Calculated properties

rhombohedral GaBAs2 in R3m | MACE-MPA-0 (machine-learned potential) | average volume per atom 19 A^3/atom
rhombohedral Pt3Au5 in R-3m | HSE | average volume per atom 17 A^3/atom
tetragonal GaRh3 in I4/mmm | HISS | average volume per atom 13 A^3/atom
tetragonal SnBiO2I in I4mm | r2SCAN+rVV10 | average volume per atom 22 A^3/atom
Cs2Sb2STe2Se in P1 | GGA-PBEsol | average volume per atom 41 A^3/atom
AlZr in P-3m1 | AM05 | average volume per atom 20 A^3/atom
tetragonal Zr8Pt2AgAu in I4/mmm, -1.6% (100) biaxial strain | EAM (force field) | average volume per atom 21 A^3/atom
rhombohedral BaTa2As2O11 in R-3m, -2.4% (11-20) biaxial strain | GGA-PBEsol | average volume per atom 15 A^3/atom
trigonal NaLi2YP2 in P-3m1 | GGA-PBEsol | average volume per atom 17 A^3/atom
monoclinic Pt3TeS5 in Cm | SCAN+rVV10 | average volume per atom 20 A^3/atom
monoclinic AgSbS in C2/m, at a pressure of 6 GPa | SCAN+rVV10 | average volume per atom 21 A^3/atom
rhombohedral Mg2Cd3SSe4 in R3m, -0.75% (0001) biaxial strain | r²SCAN | average volume per atom 27 A^3/atom
hexagonal sodium hexafluorotitanate (Na2TiF6) in P-62m | PET-MAD-S 1.6 (machine-learned potential) | average volume per atom 10 A^3/atom; vs observed: Na2TiF6 (P-3m1): volume = 13.93 Å³/atom (diffraction)
orthorhombic zirconium monosulfide (ZrS) in Cmcm | DFT-LDA | average volume per atom 17 A^3/atom; vs observed: ZrS (P4/nmm): volume = 19.88 Å³/atom (diffraction)
cubic magnesium hexafluorosilicate (MgSiF6) in Fm-3m | optB88-vdW | average volume per atom 13 A^3/atom
rhombohedral Mg2Cd3S5 in R-3m | GGA-PBEsol | average volume per atom 19 A^3/atom
rhombohedral In3Al2P3As2 in R3m | r²SCAN | average volume per atom 25 A^3/atom
chalcopyrite silver gallium sulfide | r²SCAN | average volume per atom 22 A^3/atom; vs observed: volume = 21.30 Å³/atom (diffraction)
MgZr2Rh in P4mm, at 6 GPa | CHGNet 0.3.0 (machine-learned potential) | average volume per atom 19 A^3/atom
SnZn4Se5 in Imm2, -0.5% biaxial strain in the (001) plane | PET-OMat-S (machine-learned potential) | average volume per atom 26 A^3/atom
orthorhombic TaPd2 in Immm | r2SCAN+SOC | average volume per atom 16 A^3/atom; vs observed: volume = 15.36 Å³/atom (diffraction)
orthorhombic HfSnGe2O8 in Pmmm | r²SCAN | average volume per atom 11 A^3/atom
trigonal GaAlBP3 in P3m1, at a pressure of 16 GPa | GGA-PBEsol | average volume per atom 15 A^3/atom
V2TaSn in Cmcm | r²SCAN | average volume per atom 16 A^3/atom
trigonal MgCdSTe in P3m1, +0.5% axial strain in the [0001] direction | PBEsol+D3(BJ) | average volume per atom 28 A^3/atom
Cu2YBiO6 in R3 | r²SCAN (remark: doubtful) | average volume per atom 11 A^3/atom
rhombohedral Zn2SeTe in R3m | r2SCAN+rVV10 | average volume per atom 30 A^3/atom
hexagonal Ti4C2SSe in P-6m2 | HSE03+SOC | average volume per atom 13 A^3/atom
trigonal Mo2CrS2Se4 in P3m1 | optB88-vdW (remark: not the ground state; doubtful) | average volume per atom 20 A^3/atom
hexagonal PtIr2Cu3 in P-6m2, +0.75% (0001) biaxial strain | MACE-MPA-0 (machine-learned potential) | average volume per atom 14 A^3/atom
CdZn4Se4Te in R3m, -1.6% biaxial strain in the (11-20) plane | Stillinger-Weber (force field) | average volume per atom 24 A^3/atom
tetragonal AlB4N5 in I-4m2 | PET-MAD-S 1.6 (machine-learned potential) | average volume per atom 7 A^3/atom